Q: What does PBEsol give for alpha-NiS ((11$\bar{2}$0) in-plane biaxial strain of +2.4%, no out-of-plane cell relaxation) (remark: doubtful)?
A: The mean carrier speed at the Fermi energy is 3.323 10⁵ m/s.

Task: estimate the r2SCAN result for the manganese telluride MnTe (P6$_{3}$/mmc, hexagonal) (at 6 GPa).
Answer: mean carrier speed at the Fermi energy 3.909 10⁵ m/s and largest on-site spin moment 3.747 Bohr magnetons
Experimentally, MnTe (P63/mmc) has an ordered moment of 4.62 μB (for Mn, at 2 K, by neutron diffraction, on a single crystal).

Task: estimate the r2SCAN result for PtAu intermetallic (P$\bar{6}$m2, hexagonal).
Answer: mean carrier speed at the Fermi energy 8.064 10⁵ m/s

Q: What does PBEsol give for the barium germanide BaGe (Cmcm, orthorhombic) (-1% strain applied along the [001] axis) (remark: doubtful)?
A: The mean carrier speed at the Fermi energy is 3.016 10⁵ m/s.